Calculations on LuAuO2 [R-3m, No. 166] with SevenNet-l3i5 (machine-learned potential) yield a compression modulus of 121 GPa.
With SevenNet-0 (machine-learned potential), we obtain for ordered Sn0.25Ge0.75Te [R-3m, No. 166] a compression modulus of 51 GPa. Experimentally, Sn0.25Ge0.75Te (alloy, R3m) has a bulk modulus of 34 GPa (resonant ultrasound spectroscopy at room temperature).
Calculations on Ti6IrBi [Pm-3, No. 200] with PBEsol yield a compression modulus of 146 GPa.
With PBEsol, we obtain for LuC2 (lutetium dicarbide) [C2/c, No. 15] a compression modulus of 114 GPa.
Calculations on TiV5Cr2 [I4/mmm, No. 139] with MACE-MPA-0 (machine-learned potential) yield a compression modulus of 187 GPa.
With PBEsol, we obtain for PtCu3Al [Imm2, No. 44] a compression modulus of 175 GPa.
With PET-OMat-S+D3(BJ) (machine-learned potential), we obtain for MgHg4SeTe4 [R3m] a compression modulus of 40 GPa.
With r²SCAN, we obtain for Sr2BiI [P4/mmm, No. 123] a compression modulus of 28 GPa.